DFT results

Zr2MnRu5Si2 [P4/mbm] by r2SCAN meta-GGA → cell volume per atom 15.1 A^3/atom
NbPN3 [Amm2] by r2SCAN meta-GGA → cell volume per atom 13.8 A^3/atom
Mn2IrSi [I-4m2] by r2SCAN meta-GGA → cell volume per atom 13.2 A^3/atom
AmCl3 (americium trichloride) [P6_3/m] by r2SCAN meta-GGA → cell volume per atom 25.3 A^3/atom; vs observed: volume 24.86 Å³/atom (diffraction)
NaTlW2O8 [P2/c] by r2SCAN meta-GGA → cell volume per atom 12.7 A^3/atom
Rb3Mn2Cl2F5 [I4/mmm] by r2SCAN+U → cell volume per atom 19.3 A^3/atom
Ca3Pd6Bi5 [Immm] by r2SCAN meta-GGA → cell volume per atom 22.8 A^3/atom
ordered PtGe0.75Si0.25 [Pm] by r2SCAN meta-GGA → cell volume per atom 16.1 A^3/atom
CdMn2TiO6 [R3] by r2SCAN+U → cell volume per atom 11.0 A^3/atom
Ca3Cu4 [Cmcm] by r2SCAN meta-GGA → cell volume per atom 20.9 A^3/atom
Ag4CuCl8 [C2/m] by r2SCAN+rVV10 → cell volume per atom 22.6 A^3/atom
DyCoSn2 [P-1] by r2SCAN meta-GGA → cell volume per atom 21.9 A^3/atom
SrPtPuO6 [P-31c] by r2SCAN meta-GGA → cell volume per atom 15.0 A^3/atom
Zr6PdAl [I4/mmm] by r2SCAN meta-GGA → cell volume per atom 21.2 A^3/atom
Rb2Cu3InF12 [C2/m] by r2SCAN meta-GGA → cell volume per atom 15.4 A^3/atom
RbInPo2 [I4/mcm] by r2SCAN+rVV10 → cell volume per atom 38.1 A^3/atom
Ca5In4Sn [P4/mmm] by r2SCAN meta-GGA → cell volume per atom 28.3 A^3/atom
Ti6MnFe5 [Immm] by r2SCAN meta-GGA → cell volume per atom 12.7 A^3/atom
Ti6MoGa [P-6m2] by r2SCAN meta-GGA → cell volume per atom 16.6 A^3/atom
Ca2CeHfAs4 [P2/m] by r2SCAN meta-GGA → cell volume per atom 24.7 A^3/atom
Ba6Ag5Ga [Immm] by r2SCAN meta-GGA → cell volume per atom 34.1 A^3/atom
SrRhAgAs [P4/nmm] by r2SCAN meta-GGA → cell volume per atom 22.4 A^3/atom
Tl2PtU3O12 [R-3m] by r2SCAN meta-GGA → cell volume per atom 18.0 A^3/atom
LiTaO2 [P6_3/mmc] by r2SCAN meta-GGA → cell volume per atom 9.5 A^3/atom
Ba2CrF6 [P2_1/c] by r2SCAN+U → cell volume per atom 17.5 A^3/atom
MgMnPt4Ga2 [C2/m] by r2SCAN meta-GGA → cell volume per atom 14.9 A^3/atom
Ti2AgIn4 [I4/mmm] by r2SCAN meta-GGA → cell volume per atom 21.8 A^3/atom
MgCu2In [Fm-3m] by r2SCAN meta-GGA → cell volume per atom 15.6 A^3/atom
Tl3Ba2US6 [C2/m] by r2SCAN+rVV10 → cell volume per atom 29.8 A^3/atom
HfZrSnC [P-3m1] by r2SCAN meta-GGA → cell volume per atom 17.7 A^3/atom
CrFe14Ga [Cmmm] by r2SCAN meta-GGA → cell volume per atom 11.9 A^3/atom
BaCa4Mg [P4/mmm] by r2SCAN meta-GGA → cell volume per atom 42.9 A^3/atom